Computed values

crystal  symmetry  system  functional  remark  maximum local spin moment [μB]  experiment
lanthanum iron aluminum oxide La2FeAlO6  P4/mmm, No. 123  at a pressure of 8 GPa  SCAN  doubtful  3.586  -
ordered Zr2.5Ti0.5Cr2Ga3  Amm2, No. 38  -  GGA-PBE  -  1.980  -
sodium cobalt chloride NaCoCl3  Cmcm, No. 63  biaxially strained by +1.6% in the (001) plane  GGA-PBEsol  -  2.468  -
MnGa4  Im-3m  -  GGA-PBE  -  1.031  ordered moment 0.8 μB (cubic PtHg4 type, for Mn, 1.5 K, neutron powder diffraction)
K6MnO4  P63mc  -  r²SCAN  -  3.766  -
FeSnP2O8  P21/m, No. 11  -  r²SCAN  -  3.680  -
BaMnP2O7  P-1, No. 2  -  PBE+U  -  4.640  -
strontium ruthenium iron oxide Sr2RuFeO6  P4/mmm, No. 123  -  HSEsol  -  3.624  -